Calculated properties

- Cs2NbF6 (space group Cmcm): r2SCAN volume per atom 19 Å³/atom [expt.: Cs2NbF6 (P-3m1): volume = 19.50 Å³/atom (293 K, diffraction)]
- SmV2O6(IO3) (space group Pbcm): r2SCAN volume per atom 14 Å³/atom [expt.: volume = 13.73 Å³/atom (100 K, diffraction)]